PBE+D3(BJ) run on tetradymite-type Sb2SeTe2 [R-3m], +1.6% biaxial strain in the (0001) plane finished: cell length a = 4.259 angstrom, lattice parameter c = 28.72 angstrom, density ρ = 6.380 g/cc, mean nearest-neighbor separation = 3.003 angstrom, minimum first-shell distance around Te = 3.001 angstrom, maximum distance from Te to its first-shell neighbors = 3.001 angstrom; vs measured: unstrained Sb2SeTe2 (tetradymite type, R-3m): a = 4.188, c = 29.937 Å
PBE run on B2 FeCo [Pm-3m] finished: net spin moment = 2.3 Bohr magnetons per atom; vs measured: saturation moment per atom 2.35 μB (CsCl type (B2), atomically ordered)
r2SCAN+D3(BJ) run on monoclinic Bi6 Se2 Te7 [No. 12] finished: cell length a = 7.508 angstrom, lattice constant b = 13.03 angstrom, lattice parameter c = 10.64 angstrom, density ρ = 7.549 g/cc, mean nearest-neighbor separation = 2.991 angstrom, β (conventional cell) = 103.0 degrees
PBE+D3(BJ) run on monoclinic Al3 S1 Se2 [No. 8] finished: calculated Eg (direct) = 1.395 eV
PBE run on Sn2GePb2 [R3m] finished: average volume per atom = 37 Å³ per atom
PBE run on cubic Ca3 Cd1 F8 [No. 221] finished: average volume per atom = 14 Å³ per atom
LDA run on CrO3 [Ama2] finished: average volume per atom = 13 Å³ per atom; vs measured: volume 14.71 Å³/atom (diffraction)
PBE run on orthorhombic ordered AgCoAl0.5Ga0.5O3 [No. 25], without spin polarization finished: average volume per atom = 11 Å³ per atom
PBE+U run on tetragonal Ba1 O5 Sr2 V1 [No. 140] finished: enthalpy of formation = -3.0 eV atom⁻¹
LDA run on GeSe, sheet finished: conduction band minimum below the vacuum level = 3.6 eV
PBEsol run on rhombohedral ordered In0.4Al0.6As0.8Sb0.2 [No. 160], uniaxially strained by +0.8% along [11-20] finished: mean lateral strain ε_lat = -0.214 %
LDA+U run on CdCl2-type NiCl2 [R-3m], at 4.5 GPa finished: net spin moment = 0.7 Bohr magnetons per atom
PET-OMAD-S (machine-learned potential) run on rhombohedral ordered Si0.5Ge0.5 [No. 166] finished: lowest optical phonon frequency at Γ (imaginary shown as negative) = 69.52 cm-1
PET-OMat-S (machine-learned potential) run on hexagonal Co2 Fe1 Ni1 [No. 187] finished: C44 = 69.48 GPa, VRH Poisson's ratio = 0.273, speed of sound (longitudinal, polycrystalline) = 5.354 km s⁻¹, aggregate shear-wave velocity VS = 2.991 km s⁻¹, θD^el = 448.8 K
PBEsol run on rhombohedral scandium orthoaluminate (ScAlO3) [No. 160] finished: density ρ = 3.843 g/cc, mean nearest-neighbor separation = 1.911 angstrom, cell length a = 3.206 angstrom, lattice parameter c = 17.46 angstrom, average of the 6 shortest interatomic distances from the Sc site = 2.118 angstrom; vs measured: ScAlO3 (perovskite, Pnma): density 4.28 g/cm³
PBEsol run on rhombohedral Ga7 P3 Sb4 [No. 160], uniaxially strained by +2% along [0001] finished: strain energy per atom = 3.389 meV atom⁻¹, uniaxial tensile stress (negative in compression) = 2.287 GPa